Ba₂B₁₂H₁₂ (Fm3̄) by DFT-r2SCAN => magnetisation 0.072 T, spin polarisation at Fermi level 68 %
Ca₂Ni₃IrAs₄ (P4̄m2) by DFT-r2SCAN => magnetisation 0.055 T, spin polarisation at Fermi level -11 %
CoNi₃ (Pmm2) by DFT-r2SCAN => magnetisation 1.13 T, spin polarisation at Fermi level -79 %; vs measured: CoNi3 (alloy, Fm-3m): saturation moment per atom = 0.9625 μB (magnetic induction)
Fe2Ni6Cu (C2/m) by DFT-r2SCAN => magnetisation 1.18 T, spin polarisation at Fermi level -58 %
Mn₃FeS₆ (R3̄) by DFT-r2SCAN => magnetisation 0.46 T, spin polarisation at Fermi level 100 %
Y₆NiPt (Pmc2₁) by DFT-r2SCAN => magnetisation 0.072 T, spin polarisation at Fermi level 12 %
V6Cr5Ni (Immm) by DFT-r2SCAN => magnetisation 0.070 T, spin polarisation at Fermi level -71 %
Ca₃Mg₂Ni₁₃ (R3̄m) by DFT-r2SCAN => magnetisation 0.22 T, spin polarisation at Fermi level -40 %
MnFe₂Co (I4/mmm) by DFT-r2SCAN => magnetisation 0.69 T, spin polarisation at Fermi level -34 %
ZrCo4Pd (F-43m) by DFT-r2SCAN => magnetisation 0.93 T, spin polarisation at Fermi level -66 %
YFe₄Zn (F4̄3m) by DFT-r2SCAN => magnetisation 1.21 T, spin polarisation at Fermi level -31 %
Nb₄Cr₅MnFe₂ (Amm2) by DFT-r2SCAN => magnetisation 0.13 T, spin polarisation at Fermi level -12 %